| Formula | Space group | Case | Functional | Remark | Result | measured |
|---|---|---|---|---|---|---|
| orthorhombic Co2FeMn(010) slab | Imm2, no. 44 | 4.0-Å-thick slab | DFT (PBE) | doubtful: it includes the strain energy of another functional's geometry | surface energy 2.45 J m⁻² | - |
| cubic ordered Mg0.5Zn0.5Al2O4 | F-43m, no. 216 | - | DFT-LDA | doubtful: it includes the strain energy of another functional's geometry | mixing energy relative to ZnAl2O4 and MgAl2O4 in the Fd-3m structure -4.246 meV atom⁻¹ | - |
| TiVSi4 | P21/m | - | DFT-LDA | - | average DOS within approximately ±0.4 eV of the Fermi level 0.499 states/eV per atom | - |
| orthorhombic TiSi | Cmmm, no. 65 | - | DFT (PBEsol) | - | formation energy per atom -0.61 eV/atom | TiSi (Pnma): formation enthalpy -164.6 kJ/mol (298 K) |
| Heusler ScCu2In | Fm-3m | (110) surface, 8.9 Å film | DFT (PBE) | - | work function φ 3.95 eV | - |
| orthorhombic Y2O3(010) slab | Pbcn, no. 60 | 11.6-Å-thick slab | DFT (PBE) | - | mean NN distance 2.211 Å; geometric slab thickness excluding atomic radii 10.68 Å; min. internuclear distance 2.071 Å | - |
| HfTa2NbC4 | C2/m | - | r2SCAN meta-GGA | - | length of lattice vector a 10.58 Å; lattice constant b 3.186 Å; lattice parameter c 5.518 Å | - |
| rutile SnO2 | - | neutral O-site vacancy (VO), O-rich limit, 24-atom supercell | PBEsol+D3(BJ) | doubtful: it includes the strain energy of another functional's geometry | energy of formation 3.97 eV | - |
| Al4P2AsSb | R3m | Te substituting for Sb, 1 in 4 | DFT-LDA | doubtful: it includes the strain energy of another functional's geometry | substitution energy 0.02 eV | - |
| rhombohedral ordered InP0.5Sb0.5 | R3m, no. 160 | - | PET-OMat-S (machine-learned potential) | - | compression modulus 43 GPa | - |
| tetragonal CoLiAs(100) slab | P4/nmm, no. 129 | 9.4-Å-thick slab | r2SCAN meta-GGA | doubtful: it includes the strain energy of another functional's geometry | surface energy 1.20 J m⁻² | - |
| monoclinic ZnMg5O6 | P2/m, no. 10 | neutral Mg-site vacancy (VMg) (site 2 of 3), relative to the pure elements, supercell of 24 atoms | PBE+D3(BJ) | doubtful: it includes the strain energy of another functional's geometry | energy of formation 8.59 eV | - |
| monoclinic ordered WS0.5Se1.5 | C2/m, no. 12 | Cl substituting for Se (ClSe) (site 2 of 3), 16.7% Cl substitution | PBE+D3(BJ) | doubtful | total magnetization of the cell 0.085 μB; largest single-site spin moment (m_max) 0.041 μB | - |
| rhombohedral ordered CdIn0.5Ga1.5O4 | R-3m, no. 166 | - | DFT (PBEsol) | - | compression modulus 161 GPa | - |
| BiSb5Se6Te3 | - | sheet | PBE+D3 | - | IP 5.54 eV | - |
| 6H-ZnS(10-10) slab | P63mc, no. 186 | 7.7-Å-thick slab | PET-OMAD-S (machine-learned potential) | - | surface energy 0.86 J m⁻² | - |
| rock salt BaS | Fm-3m, no. 225 | La substituting for Ba (LaBa), 25% La substitution | HSE06 hybrid DFT | doubtful | total magnetization of the cell 0.250 μB; largest single-site spin moment (m_max) 0.081 μB | - |
| ω-Ti(0001) slab | - | 13.2-Å-thick slab | DFT (PBE) | - | work function φ 3.63 eV | Ti (P63/mmc): work function 4.45 eV ((0001) face) |
| rhombohedral GaAu5 | R32, no. 155 | neutral Ga-site vacancy (VGa), 24-site supercell | DFT (PBEsol) | - | average DOS within approximately ±0.4 eV of the Fermi level 0.342 states/eV per atom | - |
| shandite-type Pb2Rh3S2 | - | - | DFT-LDA | - | average DOS within approximately ±0.4 eV of the Fermi level 0.514 states/eV per atom | - |
| MoWSO3 | - | sheet | TPSS | doubtful: it includes the strain energy of another functional's geometry | enthalpy of mixing from the two-dimensional end members WMoO4 and WMoS4 of the same structure type 32.45 meV atom⁻¹ | - |
| epsilon-InSe | - | sheet, 1 monolayer | HSE06@PBE | - | calculated E_gap 2.32 eV | InSe (P-6m2): optical gap 1.9 eV (film, 2 layers, 300 K, photoluminescence) |
| inverse perovskite SnCa3O | - | - | SevenNet-0 (machine-learned potential) | - | compression modulus 53 GPa | - |
| rhombohedral Bi | R-3m | (0001) surface, 11.6 Å film | r²SCAN+D4 | - | average DOS within approximately ±0.2 eV of the Fermi level 0.124 states/eV per atom | - |